Computed values

Ge3S2Se4 (P-3m1); r2SCAN+rVV10 (remark: without LO-TO splitting); ω_max(Γ) 378 cm-1
defect chalcopyrite CdGa2S4 (I-4); DFT-PBEsol; calculated VBM–CBM gap 2.2 eV [expt.: band gap = 3.44 eV]
trigonal Al1 As2 Ga5 Sb4 (P3m1), cell parameters taken from Ga₅AlP₂Sb₄; hybrid DFT (HSE06) (remark: without LO-TO splitting); ω_max(Γ) 354 cm-1
trigonal Ba1 O6 Pb1 S1 (P312); vdW-DF2; lowest q = 0 optical phonon frequency ν_opt (minus sign if imaginary) 57.52 cm-1
monoclinic Al4 Ge4 Sc1 Y3 (Cm); PET-MAD-S 1.6 (machine-learned potential); atomic volume 20 Å³ per atom
orthorhombic Ag2 Cu1 Pt1 (Cmmm); MS-PBEl; formation energy per atom 0.1 eV atom⁻¹
cubic Au1 Pd1 Sc1 Sn1 (F-43m); DFT (r2SCAN); formation energy per atom -0.7 eV atom⁻¹
tetragonal Ag2 In4 Sc1 (P4/mmm); optB88-vdW; N(E) within ~0.2 eV of E_F 0.434 states/eV per atom